First-principles data

crystal & space group & method & volume per atom [A^3/atom] & experiment \\
\hline
La$_3$Pd$_4$Zn$_4$ & Immm, No. 71 & SevenNet-0 (machine-learned potential) & 21 & - \\
Zr$_4$O$_4$TeS$_3$ & I4mm, No. 107 & SevenNet-0+D3(BJ) (machine-learned potential) & 16 & - \\
NbCr3CN3 & P3m1 & PET-OMat-S (machine-learned potential) & 9 & - \\
B2 RhGa & Pm-3m, No. 221 & GGA-PBEsol & 14 & volume 13.55 Å³/atom (diffraction) \\
SiC & Cm & PET-OMat-S (machine-learned potential) & 11 & SiC (27-layer polytype, R3m): volume 10.34 Å³/atom (diffraction) \\
In2Al5P5N2 & R3m & MACE-MPA-0 (machine-learned potential) & 19 & - \\
Ti2Ta5 & I4/mmm & MACE-MPA-0 (machine-learned potential) & 18 & - \\
SrCaPd$_2$O$_6$ & Amm2, No. 38 & r²SCAN & 12 & - \\